Simulation summary

Within PBEsol, Sr2TiZrO6 (P4/mmm, no. 123) is found to have a calculated smallest direct gap of 2.467 eV.
When unstrained Si3N4 (Fd-3m) is measured, the band gap is 4.85 eV (powder, soft X-ray emission and absorption). willemite-II silicon nitride (I-43d, no. 220) (-1.5% (110) biaxial strain) was studied in PBEsol, where its calculated smallest direct gap equals 4.019 eV.
Within HSE06, Li2ScYS4 (C2/m) (on the lattice of Li2ScBiS4) is found to have a calculated smallest direct gap of 2.963 eV.
A freestanding sheet of In5SbSe9 was studied in LAK, where its calculated smallest direct gap equals 1.441 eV.
In experiments on HfSe2 (P-3m1), the smallest direct gap is 2.02 eV (1T, reflectivity). 1T-HfSe2 (P-3m1) was studied in GW (G₀W₀@LDA), where its calculated smallest direct gap equals 2.013 eV.
Experimentally, unstrained ZrS3 (ZrSe3 type, P21/m) has a smallest direct gap of 2.57 eV (single crystal, E perpendicular to b, optical absorption). Within HSE06@PBE, zirconium trisulfide (P21/m, no. 11) (+1% (001) biaxial strain) is found to have a calculated smallest direct gap of 2.233 eV.
Within HSE06@PBE, In4Se3S (P3m1) (+0.75% biaxial strain in the (0001) plane) is found to have a calculated smallest direct gap of 0.962 eV.
InGa3P4 (Cm, no. 8) ((100) plane strained biaxially by +3.6%, remaining dimensions unchanged) was studied in HSE06@PBE, where its calculated smallest direct gap equals 1.386 eV.
Experiment gives unstrained Cs2O (R-3m) a smallest direct gap of 2.2 eV (powder, 4.2 K, optical absorption). Cs2O (R-3m) (-1.5% uniaxial strain along [1-100]) was studied in PBEsol, where its calculated smallest direct gap equals 0.998 eV.
CdZnS2 (P3m1, no. 156) was studied in HSEsol, where its calculated smallest direct gap equals 2.343 eV.
W2MoO9 (Cmmm, no. 65) was studied in WC, where its calculated smallest direct gap equals 0.981 eV.
Within GW (G₀W₀@PBE), GaAl3S6 (R3, no. 146) (+1.6% (0001) biaxial strain) is found to have a calculated smallest direct gap of 3.019 eV.
Within HSE06, PZT 50/50 (R3m, no. 160) is found to have a calculated smallest direct gap of 4.331 eV.
ScInO3 (R32, no. 155) was studied in HSE06, where its calculated smallest direct gap equals 4.794 eV.
Within HSE06@PBE, Na3HF2 (C2/m, no. 12) (uniaxial ε_[100] = +1.6%, ε_⊥ = 0) is found to have a calculated smallest direct gap of 5.329 eV.
Within HSE06@PBE, a freestanding sheet of Mo3S4Se2 is found to have a calculated smallest direct gap of 2.242 eV.
Within HSE06@PBE, a freestanding sheet of CdGeBr6 is found to have a calculated smallest direct gap of 2.631 eV.
AlBiO3 (R-3) (-1.2% biaxial strain in the (0001) plane) was studied in HSE06@PBE, where its calculated smallest direct gap equals 4.516 eV.
When CaTiO3 (orthorhombic perovskite, Pnma) is measured, the smallest direct gap is 3.5 eV (Gamma-Gamma, approximate). cubic perovskite calcium titanate was studied in GW (G₀W₀@LDA), where its calculated smallest direct gap equals 3.957 eV.
Within HSE06@PBE, SnGe3Si2N8 (Pm, no. 6) (uniaxial ε_[100] = +2.4%, ε_⊥ = 0) is found to have a calculated smallest direct gap of 3.345 eV.
Hg2P3Cl (C2/c) (-0.8% uniaxial strain along [100]) was studied in HSE06@PBE, where its calculated smallest direct gap equals 2.262 eV.
Measurements on BN (hexagonal (h-BN), P63/mmc) find a smallest direct gap of 6.45 eV (film, doped, 300 K, photocurrent excitation spectroscopy). h-boron nitride (P63/mmc, no. 194) (+3% (0001) biaxial strain) was studied in GW (G₀W₀@PBE), where its calculated smallest direct gap equals 4.798 eV.
Measurements on BaSrTi2O6 (alloy, Pm-3m) find a smallest direct gap of 3.96 eV (film, optical transmittance). BST50 (Fm-3m, no. 225) was studied in HSE06, where its calculated smallest direct gap equals 3.195 eV.
When BaS (Fm-3m) is measured, the smallest direct gap is 3.94 eV (NaCl type, single crystal, 2 K, direct gap at X point). NaCl-type barium sulfide was studied in PBE, where its calculated smallest direct gap equals 2.518 eV.